Simulation summary

Within PET-OMAD-S (machine-learned potential), InAl2P2As [I-4m2] (uniaxial [110] strain of -1.2%) is found to have a mean κ_lat (T = 300 K) of 23.51 W/m-K, a κ_L (⊥ c, 300 K) of 26.94 W/m-K and an average lattice thermal conductivity of the isotopically pure crystal at room temperature of 23.56 W/m-K. Within GGA-PBEsol, SrCa3F8 [Pm-3m] is found to have a mean κ_lat (T = 300 K) of 4.498 W/m-K and an average lattice thermal conductivity of the isotopically pure crystal at room temperature of 4.507 W/m-K. Experiment gives Mg2SiO4 (Pnma) a thermal conductivity of 0.034 W/(cm K), or 3.4 W/(m K) (ceramic, 298 K, sintered, bulk density 2.8 g/cm3). Experiment gives Mg2SiO4 (forsterite, Pnma) a thermal conductivity of 5.03 W/(m K) (293 K) and a thermal conductivity of 5.13 W/(m K) (295 K). Within PET-MAD-S 1.6 (machine-learned potential), magnesium orthosilicate [I-42d] is found to have a mean κ_lat (T = 300 K) of 7.921 W/m-K, a κ_L (⊥ c, 300 K) of 8.042 W/m-K, a c-axis κ_lat at room temperature of 7.678 W/m-K and an average lattice thermal conductivity of the isotopically pure crystal at room temperature of 7.989 W/m-K. SrP [P-62m] was studied in PET-MAD-S 1.6 (machine-learned potential), where its mean κ_lat (T = 300 K) equals 5.328 W/m-K, its κ_L (⊥ c, 300 K) equals 5.084 W/m-K, its c-axis κ_lat at room temperature equals 5.816 W/m-K and its average lattice thermal conductivity of the isotopically pure crystal at room temperature equals 5.345 W/m-K. Ba2AuAs [Fm-3m] was studied in PET-OMAD-S (machine-learned potential), where its mean κ_lat (T = 300 K) equals 0.734 W/m-K and its average lattice thermal conductivity of the isotopically pure crystal at room temperature equals 0.735 W/m-K. Within PET-OMat-S (machine-learned potential), GaAl2As2Sb [I-4m2] (uniaxial [100] strain of +1.5%) is found to have a mean κ_lat (T = 300 K) of 25.28 W/m-K, a κ_L (⊥ c, 300 K) of 28.26 W/m-K and an average lattice thermal conductivity of the isotopically pure crystal at room temperature of 25.65 W/m-K. When Li3Sb (Fm-3m) is measured, the thermal conductivity is 2 W/(m K) (polycrystal, 98% dense, 300 K, less the electrons' part, laser flash with Dulong-Petit heat capacity). Within PET-OMAD-S+D3(BJ) (machine-learned potential), lithium antimonide [Pm-3n] is found to have a mean κ_lat (T = 300 K) of 10.39 W/m-K and an average lattice thermal conductivity of the isotopically pure crystal at room temperature of 11.87 W/m-K. CdHgZn6Te8 [P3m1] was studied in GGA-PBEsol (remark: doubtful), where its mean κ_lat (T = 300 K) equals 2.642 W/m-K, its κ_L (⊥ c, 300 K) equals 3.208 W/m-K, its c-axis κ_lat at room temperature equals 1.510 W/m-K and its average lattice thermal conductivity of the isotopically pure crystal at room temperature equals 2.701 W/m-K. Within r²SCAN, MgZn2S3 [P3m1] (external pressure of 0.5 GPa) is found to have a mean κ_lat (T = 300 K) of 17.53 W/m-K, a κ_L (⊥ c, 300 K) of 18.96 W/m-K, a c-axis κ_lat at room temperature of 14.68 W/m-K and an average lattice thermal conductivity of the isotopically pure crystal at room temperature of 18.29 W/m-K. B3As2Sb [P3m1] (-1.5% isotropic strain within the (10-10) plane) was studied in PET-OMat-S (machine-learned potential), where its mean κ_lat (T = 300 K) equals 298.8 W/m-K, its κ_L (⊥ c, 300 K) equals 355.3 W/m-K, its c-axis κ_lat at room temperature equals 185.9 W/m-K and its average lattice thermal conductivity of the isotopically pure crystal at room temperature equals 347.9 W/m-K. In experiments on unstrained AlP (zincblende, F-43m), the thermal conductivity is 0.9 W/(cm K) and the thermal conductivity is 90 W/(m K) (298 K). Within PET-OMat-S (machine-learned potential), wurtzite aluminum phosphide [P63mc] (-1.6% isotropic strain within the (0001) plane) is found to have a mean κ_lat (T = 300 K) of 79.34 W/m-K, a κ_L (⊥ c, 300 K) of 79.95 W/m-K, a c-axis κ_lat at room temperature of 78.13 W/m-K and an average lattice thermal conductivity of the isotopically pure crystal at room temperature of 79.34 W/m-K. Experiment gives Cd0.5Zn0.5Te (alloy, F-43m) a thermal conductivity of 2.473 W/(m K) (295 K, photopyroelectric diffusivity and effusivity). ZnCdTe2 [P-4m2] (1/1 superlattice) was studied in r²SCAN, where its mean κ_lat (T = 300 K) equals 6.551 W/m-K, its κ_L (⊥ c, 300 K) equals 6.877 W/m-K, its c-axis κ_lat at room temperature equals 5.901 W/m-K and its average lattice thermal conductivity of the isotopically pure crystal at room temperature equals 6.720 W/m-K. GaAl2P3 [P3m1] was studied in PET-MAD-S 1.6 (machine-learned potential), where its mean κ_lat (T = 300 K) equals 50.79 W/m-K, its κ_L (⊥ c, 300 K) equals 57.82 W/m-K, its c-axis κ_lat at room temperature equals 36.73 W/m-K and its average lattice thermal conductivity of the isotopically pure crystal at room temperature equals 51.95 W/m-K. B2PSb [P-4m2] (+1.12% shear strain between [110] and [001]) was studied in PET-MAD-S 1.6 (machine-learned potential), where its mean κ_lat (T = 300 K) equals 181.2 W/m-K, its κ_L (⊥ c, 300 K) equals 196.7 W/m-K, its c-axis κ_lat at room temperature equals 150.1 W/m-K and its average lattice thermal conductivity of the isotopically pure crystal at room temperature equals 236.0 W/m-K. Within PET-OMat-S+D3(BJ) (machine-learned potential), aluminum monotelluride [R-3m] is found to have a mean κ_lat (T = 300 K) of 6.313 W/m-K, a κ_L (⊥ c, 300 K) of 9.062 W/m-K, a c-axis κ_lat at room temperature of 0.815 W/m-K and an average lattice thermal conductivity of the isotopically pure crystal at room temperature of 6.557 W/m-K. Within r²SCAN, Na2ClBr [P4/mmm] is found to have a mean κ_lat (T = 300 K) of 2.629 W/m-K, a κ_L (⊥ c, 300 K) of 2.866 W/m-K, a c-axis κ_lat at room temperature of 2.155 W/m-K and an average lattice thermal conductivity of the isotopically pure crystal at room temperature of 2.643 W/m-K. In the lab, unstrained CuSbS2 (Pnma) shows a thermal conductivity of 1.5 W/(m K) (300 K). chalcostibite CuSbS2 [Pnma] (-0.5% biaxial strain in the (001) plane) was studied in PET-MAD-S 1.6 (machine-learned potential), where its mean κ_lat (T = 300 K) equals 2.723 W/m-K and its average lattice thermal conductivity of the isotopically pure crystal at room temperature equals 2.731 W/m-K. Mg3Zn2O5 [I4/mmm] (at 3 GPa) was studied in r²SCAN, where its mean κ_lat (T = 300 K) equals 16.78 W/m-K, its κ_L (⊥ c, 300 K) equals 19.00 W/m-K and its average lattice thermal conductivity of the isotopically pure crystal at room temperature equals 17.24 W/m-K. Within PET-OMAD-S (machine-learned potential), SrSnSe2 [R-3m] (remark: doubtful) is found to have a mean κ_lat (T = 300 K) of 1.703 W/m-K, a κ_L (⊥ c, 300 K) of 1.623 W/m-K, a c-axis κ_lat at room temperature of 1.865 W/m-K and an average lattice thermal conductivity of the isotopically pure crystal at room temperature of 1.714 W/m-K. Within r²SCAN, Li2MgZnAs2 [P-4m2] (2/2 superlattice) is found to have a mean κ_lat (T = 300 K) of 5.091 W/m-K, a κ_L (⊥ c, 300 K) of 5.726 W/m-K, a c-axis κ_lat at room temperature of 3.821 W/m-K and an average lattice thermal conductivity of the isotopically pure crystal at room temperature of 5.241 W/m-K. zinc-blende magnesium selenide was studied in GGA-PBEsol, where its mean κ_lat (T = 300 K) equals 18.39 W/m-K and its average lattice thermal conductivity of the isotopically pure crystal at room temperature equals 19.67 W/m-K. Within PET-OMat-S (machine-learned potential), Sn2Ge3SiN8 [R3m] (-0.75% uniaxial strain along [0001]) is found to have a mean κ_lat (T = 300 K) of 12.22 W/m-K, a κ_L (⊥ c, 300 K) of 11.47 W/m-K, a c-axis κ_lat at room temperature of 13.74 W/m-K and an average lattice thermal conductivity of the isotopically pure crystal at room temperature of 12.74 W/m-K. Within r²SCAN, Ag2GaAlO4 [Pnnm] (remark: doubtful) is found to have a mean κ_lat (T = 300 K) of 22.00 W/m-K and an average lattice thermal conductivity of the isotopically pure crystal at room temperature of 22.34 W/m-K. Experimentally, TiO2 (I41/amd) has a thermal conductivity of 13.9 W/(m K) (film, 345 nm, in the basal plane, 295 K, beam-offset time-domain thermoreflectance) and a thermal conductivity of 4.3 W/(m K) (film, 345 nm, along c, 295 K, time-domain thermoreflectance). Experimentally, TiO2 (anatase, I41/amd) has a thermal conductivity of 5.7 W/(m K) (300 nm polycrystalline sputtered film, through-thickness, electrical conductivity below 3 S/m, pulsed light heating thermoreflectance). Within PET-OMat-S (machine-learned potential), anatase titanium dioxide (-1.6% isotropic strain within the (001) plane) is found to have a mean κ_lat (T = 300 K) of 7.810 W/m-K, a κ_L (⊥ c, 300 K) of 9.487 W/m-K, a c-axis κ_lat at room temperature of 4.456 W/m-K and an average lattice thermal conductivity of the isotopically pure crystal at room temperature of 7.829 W/m-K. CdI2-type silicon disulfide [P-3m1] was studied in PET-MAD-S 1.6+D3(BJ) (machine-learned potential), where its mean κ_lat (T = 300 K) equals 20.27 W/m-K, its κ_L (⊥ c, 300 K) equals 29.27 W/m-K, its c-axis κ_lat at room temperature equals 2.283 W/m-K and its average lattice thermal conductivity of the isotopically pure crystal at room temperature equals 20.50 W/m-K. Within PET-MAD-S 1.6+D3(BJ) (machine-learned potential), In2Ga3As5 [I-4m2] is found to have a mean κ_lat (T = 300 K) of 17.35 W/m-K, a κ_L (⊥ c, 300 K) of 19.90 W/m-K and an average lattice thermal conductivity of the isotopically pure crystal at room temperature of 17.46 W/m-K. AlBN2 [R3m] was studied in PET-MAD-S 1.6 (machine-learned potential), where its mean κ_lat (T = 300 K) equals 33.51 W/m-K, its κ_L (⊥ c, 300 K) equals 27.71 W/m-K, its c-axis κ_lat at room temperature equals 45.11 W/m-K and its average lattice thermal conductivity of the isotopically pure crystal at room temperature equals 33.89 W/m-K. Within r²SCAN, stannite-type Cu2HgSnSe4 (remark: doubtful) is found to have a mean κ_lat (T = 300 K) of 1.882 W/m-K, a κ_L (⊥ c, 300 K) of 2.033 W/m-K, a c-axis κ_lat at room temperature of 1.579 W/m-K and an average lattice thermal conductivity of the isotopically pure crystal at room temperature of 1.893 W/m-K. Within PET-OMAD-S (machine-learned potential), chalcopyrite magnesium silicon phosphide (external pressure of 0.5 GPa) is found to have a mean κ_lat (T = 300 K) of 15.23 W/m-K, a κ_L (⊥ c, 300 K) of 15.66 W/m-K, a c-axis κ_lat at room temperature of 14.38 W/m-K and an average lattice thermal conductivity of the isotopically pure crystal at room temperature of 15.51 W/m-K. Measurements on Y2O3 (Ia-3) find a thermal conductivity of 13.5 W/(m K) (approximate value) and a thermal conductivity of 13.4 W/(m K) (single crystal, undoped). Measurements on Y2O3 (bixbyite, Ia-3) find a thermal conductivity of 13 W/(m K) (300 K). Within PET-MAD-S 1.6 (machine-learned potential), A-type yttrium oxide is found to have a mean κ_lat (T = 300 K) of 5.296 W/m-K, a κ_L (⊥ c, 300 K) of 5.284 W/m-K, a c-axis κ_lat at room temperature of 5.322 W/m-K and an average lattice thermal conductivity of the isotopically pure crystal at room temperature of 5.299 W/m-K. AgIn2PS2 [I-4m2] was studied in r²SCAN, where its mean κ_lat (T = 300 K) equals 2.201 W/m-K, its κ_L (⊥ c, 300 K) equals 2.846 W/m-K and its average lattice thermal conductivity of the isotopically pure crystal at room temperature equals 2.208 W/m-K. Within r²SCAN, cadmium cyanamide [R-3m] (remark: doubtful: two programs disagree under PBEsol) is found to have a mean κ_lat (T = 300 K) of 8.205 W/m-K, a c-axis κ_lat at room temperature of 11.53 W/m-K and an average lattice thermal conductivity of the isotopically pure crystal at room temperature of 8.281 W/m-K.